Computed values

| compound | space group | functional | volume [Å3/atom] | experiment |
|---|---|---|---|---|
| orthorhombic AlRhSc | No. 62 | r²SCAN | 16.9 | - |
| orthorhombic NbLiRb2Se4 | No. 70 | r2SCAN+rVV10 | 31.6 | - |
| orthorhombic Rh5RuTi6 | No. 71 | r²SCAN | 14.7 | - |
| monoclinic PuPb2SrO6 | No. 12 | r2SCAN+U | 17.1 | - |
| monoclinic NiCr3As4 | No. 10 | r²SCAN | 16.2 | - |
| monoclinic CoCaO3 | No. 15 | r2SCAN+U | 10.7 | - |
| tetragonal In16Fe3Sc4 | No. 123 | r²SCAN | 21.9 | - |
| Na2Mg2AsP | P4mm | r²SCAN | 22.1 | - |
| rhombohedral Zn2Cu7La3 | No. 166 | r²SCAN | 17.4 | - |
| AgV2O6H | C2/c | r²SCAN | 14.3 | - |
| orthorhombic BaSiN2 | No. 62 | r²SCAN | 14.7 | BaSiN2 (Cmce): volume 15.09 Å³/atom (150 K, diffraction) |
| monoclinic AgGdCaS3 | No. 12 | r²SCAN | 22.4 | - |
| C14H12BNO8 | P-1 | r2SCAN+rVV10 | 9.4 | - |
| trigonal CuNiBaSi | No. 164 | r²SCAN | 20.5 | - |
| monoclinic Ca2SrBa | No. 8 | r²SCAN | 51.6 | - |
| WCrIr2 | I4/mmm | r²SCAN | 14.2 | - |
| tetragonal Rh4Fe3 | No. 139 | r²SCAN | 13.5 | - |
| monoclinic ScCsP2SeS6 | No. 5 | r2SCAN+rVV10 | 26.4 | - |
| monoclinic PuKRb2Br6 | No. 14 | r2SCAN+rVV10 | 37.4 | - |
| orthorhombic AlYbAsO | No. 26 | r²SCAN | 19.7 | - |
| monoclinic NpYLi2S4 | No. 10 | r²SCAN | 21.1 | - |
| hexagonal LiAt (lithium astatide) | No. 186 | r2SCAN+rVV10 | 35.4 | - |
| tetragonal Ir2Y5Sb | No. 140 | r²SCAN | 25.4 | - |
| Nb2NiRh | P4/mmm | r²SCAN | 14.8 | - |
| trigonal Cm2SiAt2 | No. 164 | r2SCAN+rVV10 | 35.1 | - |
| monoclinic HgRbSbSe3 | No. 14 | r2SCAN+rVV10 | 30.8 | volume 30.79 Å³/atom (diffraction) |
| tetragonal Mn5CrMo2B2 | No. 127 | r²SCAN | 11.4 | - |
| tetragonal Cu2YbCa2O4Cl2 | No. 139 | r²SCAN | 14.4 | - |
| rhombohedral Lu2CI2 | No. 166 | r2SCAN+rVV10 | 25.2 | - |
| tetragonal Al3Zn4MgCa2 | No. 115 | r²SCAN | 20.1 | - |
| tetragonal Sn4Zn3AgLa2 | No. 115 | r²SCAN | 23.8 | - |
| hexagonal AuBaSi | No. 187 | r²SCAN | 27.2 | - |